When tetragonal BeAl2SiN4 [I-42m, no. 121] is calculated with r2SCAN, the volume is 9.4 Å³ per atom.
We ran r2SCAN on GeSi2N4 [Pnma] and found that its volume is 10.6 Å³ per atom.
When rhombohedral Ta2Mo2C3 [R-3m, no. 166] is calculated with r2SCAN, the volume is 11.8 Å³ per atom.
When monoclinic NbV7Te8 [C2/m, no. 12] is calculated with r²SCAN+rVV10, the volume is 22.7 Å³ per atom.
When hexagonal chromium titanium aluminum carbide [P63/mmc, no. 194] is calculated with r2SCAN, the volume is 11.1 Å³ per atom.
We ran r²SCAN+rVV10 on orthorhombic Ru2O5 [C2221, no. 20] and found that its volume is 10.4 Å³ per atom.
When rhombohedral Li2MnSn2Ta4S9 [R3m, no. 160] is calculated with r²SCAN+rVV10, the volume is 18.3 Å³ per atom.
When triclinic Mn5TaW2O12 [P1, no. 1] is calculated with r²SCAN+U, the volume is 11.2 Å³ per atom.
We ran r2SCAN on rhombohedral VPt2Al3 [R-3m, no. 166] and found that its volume is 15.8 Å³ per atom.
When hexagonal Cu2PdGeO5 [P63/mmc, no. 194] is calculated with r2SCAN, the volume is 11.0 Å³ per atom.
We ran r2SCAN on tetragonal Sr7Sc2Hf4V2As2O17 [I4/mmm, no. 139] and found that its volume is 15.0 Å³ per atom.
When monoclinic Ni9Cu3Ge10Si2 [Pm, no. 6] is calculated with r²SCAN+rVV10, the volume is 13.5 Å³ per atom.
When MgSi2Se5 [P21] is calculated with r²SCAN+rVV10, the volume is 25.1 Å³ per atom.
In the lab, Ca3(BO3)2 (R-3c) shows a volume of 11.59 Å³/atom (diffraction). When Ca3(BO3)2 [R-3c] is calculated with r2SCAN, the volume is 11.5 Å³ per atom.
When monoclinic RhVS3 [P21/m, no. 11] is calculated with r²SCAN+rVV10, the volume is 16.9 Å³ per atom.
In experiments on BeH2 (Ibam), the volume is 8.09 Å³/atom (diffraction). When BeH2 [Pnma] is calculated with r2SCAN, the volume is 9.7 Å³ per atom.
When monoclinic Zn6TeSe4O5(TeO3) [P21, no. 4] (no spin) is calculated with r²SCAN+rVV10, the volume is 17.9 Å³ per atom.
We ran r2SCAN on rhombohedral GeMoO4 [R-3m, no. 166] and found that its volume is 13.0 Å³ per atom.
When cubic MgNi2Al [Fm-3m, no. 225] is calculated with PBEsol, the volume is 12.5 Å³ per atom.
When orthorhombic GeTcO4 [Cmmm, no. 65] is calculated with r²SCANh, the volume is 10.1 Å³ per atom.
When monoclinic Ga2NbO5 [Pc, no. 7] is calculated with r2SCAN, the volume is 11.8 Å³ per atom.
When monoclinic Y3ZrCr6Mn2Al6C6 [Cm, no. 8] is calculated with r2SCAN, the volume is 13.6 Å³ per atom.
We ran r2SCAN on tetragonal CuCr5S8 [I-4m2, no. 119] and found that its volume is 17.6 Å³ per atom.
We ran r2SCAN on monoclinic Sr2Lu2O5 [P2/c, no. 13] and found that its volume is 16.1 Å³ per atom.